Simulation summary

PET-OMat-S (machine-learned potential) predicts that the Co-Fe-Cu compound Co10FeCu (Cm, #8) has a volume of 11 Å3/atom. HSE06+D3 gives Bi4Sb2Se3 (P-3m1, #164) a volume of 30 Å3/atom. EAM (force field) predicts that TiAl2 (Cmmm) (+2.25% biaxial strain in the (100) plane) has a volume of 17 Å3/atom. Experiment gives unstrained TiAl2 (Cmmm) a volume of 16.09 Å³/atom (diffraction). r2SCAN predicts that Ag3AuS2 (R32) has a volume of 24 Å3/atom. As measured, Ag3AuS2 (P4132) has a volume of 19.13 Å³/atom (diffraction). PBEsol gives the Co-Pt-Pd compound Co2PtPd (P4/mmm, #123) ([001] axis strained uniaxially by -1%) a volume of 13 Å3/atom. optB88-vdW predicts that TaPtS4 (tantalum platinum sulfide) (P2/m, #10) (at 2 GPa) has a volume of 19 Å3/atom. r2SCAN+D3(BJ) gives C6H8O4 (P1, #1) (remark: doubtful) a volume of 9 Å3/atom. As measured, C6H8O4 (P1) has a volume of 9.21 Å³/atom (293 K, diffraction). PBEsol predicts that the V-Pt compound V4Pt (Fmmm, #69) (at 12 GPa) has a volume of 13 Å3/atom. HSE06 predicts that 3R-CuAlO2 ([0001] axis strained uniaxially by +1%) has a volume of 10 Å3/atom. Experiment gives unstrained CuAlO2 (R-3m) a volume of 10.04 Å³/atom (diffraction). PET-MAD-S 1.6 (machine-learned potential) predicts that La2SbTe (Cmme, #67) has a volume of 35 Å3/atom. PBEsol predicts that Hf4AuGeC2 (P-6m2, #187) (ε_biax = -3% in the (0001) plane) has a volume of 15 Å3/atom. PET-OMAD-S (machine-learned potential) gives Ca3Mg2Au2P4 (P-3m1) a volume of 21 Å3/atom.